Computed values

When Cd substituting for In in Sc3InGaN5 (R3m) (1 in 4) is calculated with DFT-HSE06, the theoretical width of the largest electronic gap close to EF is 1.608 eV and the theoretical HOMO-LUMO gap is 0.000 eV. We ran DFT-PBEsol on tantalum incorporated on the niobium sublattice in A15 IrNb3 (1 in every 24 substituted) and found that its a-axis length is 5.112 Å, its average nearest-neighbor distance at the 14-coordinate dopant site is 2.969 Å and its relative change in volume per atom is 0.010 %. When Lu substituting for Ba in BaSiO3 (P212121) (12.5% Lu) is calculated with OFR2, the theoretical width of the largest electronic gap close to EF is 4.048 eV and the theoretical HOMO-LUMO gap is 0.000 eV. We ran DFT (LDA) on a neutral Mn-on-Ca antisite in Ca2MnSbO6 (C2/m) (40-atom cell) (remark: not the ground state) and found that its net μ_spin per cell is 21 μB and its maximum local spin moment is 4.798 μB. We ran DFT (LDA) on the (100) face of IrRuO4 (I41md) (thickness t = 9.5 Å) and found that its E_vac − EF is 5.77 eV. When 2H-gallium phosphide is calculated with HSE06@PBE, the theoretical lowest direct bandgap is 2.145 eV. In experiments on GaP (wurtzite, P63mc), the band gap is 2.13 eV (nanostructure, 4 K). When GaMg3 (R-3m) is calculated with DFT-PBEsol, the second-order elastic constant C33 is 78.58 GPa, the second-order elastic constant C44 is 19.08 GPa, the Poisson's ratio from the Hill-averaged bulk and shear moduli is 0.291, the polycrystalline longitudinal elastic wave velocity vl is 4.978 km s⁻¹, the vt (polycrystal) is 2.705 km s⁻¹ and the θD^el is 330.8 K. When indium incorporated on the silicon sublattice in ditantalum silicide (I4/mcm) (1 in every 8 substituted) is calculated with DFT-r2SCAN, the density of electronic states g(E) within roughly 0.4 eV on either side of the Fermi level is 0.555 states/eV per atom. When the (100) surface of CoPt3 (I4/mmm) (5.7 Å film) is calculated with DFT-HSE06 (remark: doubtful: it includes the strain energy of another functional's geometry), the surface energy σ is 1.86 J m-2. When phosphorus incorporated on the oxygen sublattice (4-fold site) in Bi2AgPtO6 (R3) (1 in every 18 substituted) is calculated with DFT-r2SCAN, the ΔE_sub is 2.03 eV. We ran MACE-MPA-0 (machine-learned potential) on LaInZnTe2Se (Pm) and found that its vt (polycrystal) is 1.432 km s⁻¹ and its θD^el is 144.6 K. We ran r²SCAN+SOC on the (10-11) face of strontium oxide (P63/mmc) (thickness t = 6.0 Å) and found that its theoretical VBM–CBM gap is 2.11 eV. When bulk SrO (Fm-3m) is measured, the band gap is 5.77 eV. We ran DFT-r2SCAN on the (100) face of SnMg2SiP4 (I-4) (thickness t = 5.8 Å) and found that its surface energy σ is 0.85 J m-2. We ran PET-OMat-S+D3(BJ) (machine-learned potential) on a neutral selenium-site vacancy (site 1 of 8) in TiZrHf2Se8 (P3m1) (36-atom supercell, referenced to the pure elements) and found that its ΔEf is 3.35 eV. We ran DFT-r2SCAN on a slab cut parallel to the (0001) plane of Ni3Rh2 (~10 Å thick ({111} of the parent cubic lattice), outermost Ni replaced by Co) and found that its E_vac − EF is 5.01 eV. When the (110) face of GaInAsSb (P2221) (thickness t = 13.0 Å) is calculated with DFT-PBEsol, the theoretical lowest direct bandgap is 0.553 eV. We ran PET-OMat-S (machine-learned potential) on Ni2Co (I41/amd) (remark: without LO-TO splitting) and found that its highest-frequency Γ mode without LO–TO splitting is 275 1/cm. We ran DFT-HSE06 on mercury incorporated on the lithium sublattice in LiNbO3-type ULiO3 (1 in every 8 substituted) and found that its theoretical HOMO-LUMO gap is 1.184 eV, its net μ_spin per cell is 7 μB and its maximum local spin moment is 1.075 μB. When aluminum incorporated on the mercury sublattice in HgBeS2 (P-4m2) (1 in every 8 substituted) is calculated with r²SCAN+SOC, the ΔE_sub is -0.85 eV. We ran DFT-r2SCAN on a neutral Co vacancy (site 2 of 4) in TiNb3Co8 (P3m1) (36-atom cell) (remark: doubtful) and found that its average outward displacement of the defect's nearest neighbors is -0.094 Å and its maximum displacement of a host atom from its unrelaxed position is 0.099 Å. When a neutral interstitial oxygen atom in Tl2SeI4 (I4/mmm) (28-atom supercell, referenced to the pure elements) is calculated with DFT-PBEsol, the ΔEf is -1.01 eV. We ran r²SCAN+D3(BJ)-ATM+SOC on Ag substituting for K in KCuBi2S4 (P21) (1 in 4) (remark: doubtful: it includes the strain energy of another functional's geometry) and found that its ΔE_sub is 3.16 eV. When SnY8Sb3Te4 (R-3m) is calculated with DFT-PBEsol, the bulk modulus is 64 GPa. When a neutral boron-site vacancy (site 1 of 2) in WTiB2 (Amm2) (28-atom supercell, referenced to the pure elements) is calculated with r²SCAN+SOC, the ΔEf is 3.01 eV.